Computed values

Task: estimate the MACE-MPA-0+D3(BJ) (machine-learned potential) result for ordered MoS<sub>1.5</sub>Se<sub>0.5</sub> (P-3m1) ((0001)-plane biaxial strain: +2%).
Answer: mean atomic volume 19 A^3/atom

As measured, MnTe (P63/mmc) has a volume of 24.89 Å³/atom (diffraction).
Q: What does GGA-PBE give for manganese(II) telluride (MnTe) (Fm-3m) (remark: not the ground state)?
A: The mean atomic volume is 23 A^3/atom.

Task: estimate the optB86b-vdW result for Pt2S2SeTe (P3m1).
Answer: mean density of states in a window of roughly ±0.4 eV centred on E<sub>F</sub> 0.562 states/eV per atom

Q: What does WC give for Ni3ZnSi (Pm-3m)?
A: The mean density of states in a window of roughly ±0.2 eV centred on E<sub>F</sub> is 0.598 states/eV per atom.

Task: estimate the r²SCAN result for Ba<sub>4</sub>CoO<sub>8</sub>Ta (Cmmm).
Answer: largest single-site spin moment (m<sub>max</sub>) 3.020 μB

Q: What does GGA-PBEsol give for AlGa<sub>2</sub>InSe<sub>6</sub> (Cm)?
A: The volumetric mass density is 5.433 g/cm^3, the nearest-neighbor distance averaged over all atoms is 2.501 Å, the unit-cell parameter a is 16.00 Å, the unit cell dimension b is 3.885 Å, the lattice parameter c is 7.589 Å and the angle β between the conventional lattice vectors a and c is 102.0 degrees.

Q: What does MACE-MPA-0 (machine-learned potential) give for lanthanum yttrium oxide (LaYO<sub>3</sub>) (P3m1)?
A: The mean atomic volume is 15 A^3/atom.

Task: estimate the SevenNet-l3i5 (machine-learned potential) result for C<sub>2</sub>NbSi (P3m1).
Answer: formation energy from the elements 0.0 eV/atom

Q: What does r²SCANh give for ordered Sc<sub>0.5</sub>Ga<sub>0.5</sub>N (C2)?
A: The calculated bandgap energy is 2.6 eV.

Q: What does MACE-MPA-0+D3(BJ) (machine-learned potential) give for α-BeCl2 (Ibam) (+2% biaxial strain in the (100) plane)?
A: The energy relative to the unstrained structure is 2.357 meV per atom and the direction-averaged in-plane stress σ<sub>ip</sub> (positive for tension) is 0.786 GPa.

Q: What does HSE06@PBE give for Li2TaNbO6 (R3) (at 4.5 GPa)?
A: The calculated bandgap energy is 5.6 eV.

Task: estimate the GGA-PBEsol result for C<sub>4</sub>HfMo<sub>2</sub>Zr (C2/m) ((001)-plane biaxial strain: -2.4%).
Answer: mean atomic volume 11 A^3/atom

Q: What does MACE-MPA-0 (machine-learned potential) give for CoAgNi2Ge4 (Pm)?
A: The mean atomic volume is 15 A^3/atom.

Q: What does optB88-vdW give for trigonal tellurium (P3<sub>1</sub>21) (under +3% shear between [1-100] and [0001])?
A: The lowest zone-center optical phonon frequency (negative if imaginary) is 59.64 1/cm.

Task: estimate the GGA-PBEsol result for gamma-C2S (Pnma).
Answer: maximum first-shell bond length around silicon 1.666 Å

Task: estimate the r²SCAN result for Cs<sub>2</sub>HgS<sub>2</sub> (Pbam).
Answer: hole conductivity effective mass (directional harmonic mean) 2.983 m0

Task: estimate the LDA result for CdMn<sub>2</sub>O<sub>6</sub>Si (P-3m1) (remark: not the ground state).
Answer: net magnetization 0.8 μB per atom

Task: estimate the PET-OMAD-S (machine-learned potential) result for Hf<sub>2</sub>MoN<sub>5</sub>Nb<sub>2</sub> (I4mm) (remark: without LO-TO splitting).
Answer: top zone-centre optical mode 608 1/cm

Task: estimate the GGA-PBEsol result for CaGeMg (F-43m).
Answer: hole conductivity effective mass (directional harmonic mean) 1.027 m0, isotropic shear modulus μ (Hill approximation) 30.46 GPa, VRH-averaged elastic modulus E 74.32 GPa, elastic stiffness constant C<sub>11</sub> 97.92 GPa and elastic stiffness constant C<sub>12</sub> 17.39 GPa

Q: What does revTPSS give for BST50 (BaSrTi<sub>2</sub>O<sub>6</sub>) (Pm)?
A: The effective mass of electrons is 0.74 m0.

Q: What does GFN1-xTB (tight binding) give for ordered Ge<sub>0.75</sub>Si<sub>0.25</sub> (P-6m2) (-1% [0001] uniaxial strain)?
A: The lowest zone-center optical phonon frequency (negative if imaginary) is 43.07 1/cm.

Q: What does GGA-PBEsol give for ClFeO<sub>3</sub>Sr<sub>2</sub> (P4/nmm) (-1.5% [110] uniaxial strain) (remark: doubtful)?
A: The mean density of states in a window of roughly ±0.4 eV centred on E<sub>F</sub> is 0.294 states/eV per atom and the spin polarisation near the Fermi level is -58.52 %.

As measured, SrTiO3 (Pm-3m) has a density of 5.13 g/cm³ (specific gravity).
Q: What does GGA-PBEsol give for strontium titanium oxide (SrTiO<sub>3</sub>) (P6<sub>3</sub>/mmc)?
A: The unit-cell parameter a is 5.549 Å, the lattice parameter c is 13.69 Å, the volumetric mass density is 5.005 g/cm^3 and the nearest-neighbor distance averaged over all atoms is 2.074 Å.

Task: estimate the GGA-PBEsol result for YZr (P-6m2).
Answer: mean density of states in a window of roughly ±0.2 eV centred on E<sub>F</sub> 1.502 states/eV per atom and average Fermi velocity 2.604 10⁵ m/s